[rev-vdW-DF2] ThCr2Si2-type SrRh₂As₂ (remark: without LO-TO splitting): top zone-centre optical mode = 237 cm-1
[LC-ωPBE] Rb₄Br₃I (Cmmm) (remark: without LO-TO splitting): top zone-centre optical mode = 94 cm-1
[PBEsol] In3GaSe4 (Cmcm) (remark: without LO-TO splitting): top zone-centre optical mode = 250 cm-1
[SevenNet-l3i5+D3(BJ) (machine-learned potential)] ScSeCl (Pmmn) (remark: without LO-TO splitting): top zone-centre optical mode = 302 cm-1
[LDA] BaPbSO₆ (P312), on the lattice of RaPbSO6 (remark: without LO-TO splitting): top zone-centre optical mode = 696 cm-1
[HSE06] InBiTa₂O₈ (P1̄) (remark: without LO-TO splitting): top zone-centre optical mode = 887 cm-1
[PET-OMat-S (machine-learned potential)] ScZnAlO₄ (Imma) (remark: without LO-TO splitting): top zone-centre optical mode = 661 cm-1
[PET-OMAD-S (machine-learned potential)] cubic barium difluoride, started as fluorite (remark: without LO-TO splitting): top zone-centre optical mode = 236 cm-1 [lab value: highest zone-centre phonon = 240.9 cm⁻¹ (fluorite, single crystal, 300 K, Raman spectroscopy)]
[r²SCAN] chalcopyrite CuBS₂ (remark: without LO-TO splitting): top zone-centre optical mode = 653 cm-1
[AM05] gallium monoarsenide (GaAs) (P4₂/mnm), +3.6% biaxial strain in the (001) plane (remark: without LO-TO splitting): top zone-centre optical mode = 261 cm-1 [lab value: unstrained GaAs (F-43m): highest zone-centre phonon = 268.2 cm⁻¹ (far-infrared ellipsometry)]
[r²SCAN] anhydrous magnesium chloride (MgCl₂) (I4̄2d) (remark: doubtful: it relaxed to a cell whose proportions differ from the given one's by over 8%; without LO-TO splitting): top zone-centre optical mode = 356 cm-1
[r²SCAN] scheelite-type YVO4 (I41/a), -3% biaxial strain in the (100) plane, other dimensions held (remark: without LO-TO splitting): top zone-centre optical mode = 882 cm-1 [lab value: unstrained YVO4 (I41/a): highest zone-centre phonon = 828 cm⁻¹ (Raman scattering)]
[PET-OMat-S (machine-learned potential)] Cu2InGaS4 (I-4), +3.6% shear strain between [001] and [110] (remark: without LO-TO splitting): top zone-centre optical mode = 324 cm-1
[PBEsol] ScZrSnN (P6̄m2) (remark: without LO-TO splitting): top zone-centre optical mode = 507 cm-1
[PBEsol] ZrPd₃ (Pm3̄m) (remark: without LO-TO splitting): top zone-centre optical mode = 205 cm-1
[rVV10] Al₂SeS (P3m1) (remark: without LO-TO splitting): top zone-centre optical mode = 458 cm-1